DFT results

Compound & Space group & Method & Result & lab value \\
\hline
Ba$_3$Rh$_2$WO$_9$ & P6$_3$/mmc & DFT (r2SCAN) & avg. Bader charge (Ba) 1.62 e; avg. Bader charge (Rh) 1.35 e; avg. Bader charge (W) 3.05 e; avg. Bader charge (O) -1.18 e & - \\
C14H8AgN3O3 & P-1 & r2SCAN+rVV10 & electron occupation of the 2p subshell per nitrogen atom 3.0; mean energy of the filled nitrogen 2p states measured from the valence band edge -5.71 eV; electron occupation of the 1s subshell per hydrogen atom 0.7; mean energy of the filled hydrogen 1s states measured from the valence band edge -6.41 eV & - \\
La$_6$CuSe$_5$ & C2/m & r2SCAN+rVV10 & imaginary part of the interband dielectric function at 3 eV 4.8; imaginary part of the interband dielectric function at 5 eV 6.4 & - \\
Sc$_8$P$_3$Te$_4$S & R-3m & DFT (r2SCAN) & electronic DOS at the Fermi energy 0.43 per eV per atom & - \\
TaMnB & P-62m & DFT (r2SCAN) & mean atoms-in-molecules (AIM) basin volume for Ta 12.0 Å3; mean atoms-in-molecules (AIM) basin volume for Mn 10.7 Å3; mean atoms-in-molecules (AIM) basin volume for B 10.2 Å3 & - \\
Mg$_2$PtAg & Fm-3m & DFT (r2SCAN) & imaginary part of the interband dielectric function at 0.5 eV 32; imaginary part of the interband dielectric function at 0.75 eV 47; imaginary part of the interband dielectric function at 1 eV 38; imaginary part of the interband dielectric function at 1.25 eV 19; imaginary part of the interband dielectric function at 1.5 eV 9.6; imaginary part of the interband dielectric function at 2 eV 5.7 & - \\
SrCaMgSbAs & Cmc21 & r2SCAN+rVV10 & pressure coefficient of the band gap dE_g/dP -29.6 meV/GPa; calculated hydrostatic deformation potential of the gap (dE_g/dlnV) 1.20 eV; calculated hydrostatic deformation potential of the lowest direct gap (dE/d ln V) 2.88 eV; bulk modulus (K) 40.5 GPa & - \\
La3Cu2In7 & R-3m & DFT (r2SCAN) & heat of formation -0.49 eV/atom & - \\
FrAsSe$_3$ & P2$_1$ & r2SCAN+rVV10 & average volume per atom 34.3 Å³ per atom & - \\
AgCuFeO$_4$ & C2/m & r2SCAN+U & C11 124 GPa; C12 84.7 GPa; C13 104 GPa; C22 210 GPa; C23 79.7 GPa; C33 170 GPa & - \\
La$_5$Ni$_2$Ge & I4/mcm & DFT (r2SCAN) & absolute value of the nuclear quadrupole coupling constant of germanium 15.4 MHz; highest nuclear quadrupole resonance frequency of germanium 2.56 MHz & - \\
K$_4$V$_2$O$_3$(SO$_4$)$_4$ & P-1 & DFT (r2SCAN) & C44 10.6 GPa; C55 12.4 GPa; C66 9.6 GPa; C14 0.4 GPa; C15 2.2 GPa; C16 1.2 GPa & - \\
B2 ScPt & Pm-3m & DFT (r2SCAN) & average volume per atom 17.7 Å³ per atom & volume 17.45 Å³/atom (diffraction) \\
MgRh2Zn & P4/mmm & DFT (r2SCAN) & mean atoms-in-molecules (AIM) basin volume for Mg 4.9 Å3; mean atoms-in-molecules (AIM) basin volume for Rh 19.6 Å3; mean atoms-in-molecules (AIM) basin volume for Zn 11.5 Å3 & - \\
Gd3YAu4 & Pmm2 & DFT (r2SCAN) & avg. Bader charge (Gd) 1.58 e; avg. Bader charge (Y) 1.74 e; avg. Bader charge (Au) -1.62 e & - \\
hexagonal Laves phase TaCr$_2$ & - & DFT (r2SCAN) & electron occupation of the 5d subshell per tantalum atom 3.9; band center ε_5d − E$_F$ of occupied Ta states -2.47 eV; electron occupation of the 3d subshell per chromium atom 5.2; band center ε_3d − E$_F$ of occupied Cr states -2.13 eV & - \\
CsYGeI$_6$ & P312 & r2SCAN+rVV10 & electron density-of-states effective mass 5.8 m0; effective DOS N$_c$ (T = 300 K) 3.5e+20 per cm³; energy separation to the next conduction band 0.06 eV; effective mass of a hole (m*$_h$) 13 m0; DOS effective mass m*$_{DOS}$ (holes) 17 m0; effective DOS N$_v$ (T = 300 K) 1.8e+21 per cm³ & - \\
Pt5Al & Cmmm & DFT (r2SCAN) & unscreened Drude plasma energy 4.89 eV; minimum principal-axis bare plasma energy ħω_p,min 4.22 eV; plasmonic quality factor −ε$_1$/ε$_2$ at 633 nm 0.30; fraction of incident sunlight absorbed by an opaque specimen 32 %; T$_{vis}$ of a 10 nm film 16 %; width of the hyperbolic region 0.00 eV & - \\
C$_7$H$_6$ClNO$_5$ & P-1 & r2SCAN+rVV10 & average electron effective mass 6.90 m0 & - \\
Ba2ScOsO6 & Fm-3m & DFT (r2SCAN) & Weiss temperature -476 K & - \\
Rb$_2$KCaBr$_5$ & Immm & r2SCAN+rVV10 & energy above the ground-state hull 77 meV atom⁻¹; cohesive energy 3.40 eV/atom; D$_{calc}$ 3.09 g cm⁻³ & - \\
NaLaNb2O7 & I-4m2 & DFT (r2SCAN) & ΔE(VB1–VB2) 0.00 eV & - \\
Rb4U3PuO12 & C2/m & r2SCAN+U & magnitude of the Pu spin magnetic moment with spin-orbit coupling 3.40 μ_B & - \\
ordered Zr$_{0.5}$Ti$_{0.5}$O$_2$ & Cmmm & r2SCAN with spin–orbit coupling & spin splitting ΔE$_{VB}$ 0.00 meV; linear-in-k valence-band spin-splitting parameter 0.00 eV Å; CB spin splitting 0.00 meV; linear spin-splitting coefficient of the conduction band 0.00 eV Å & - \\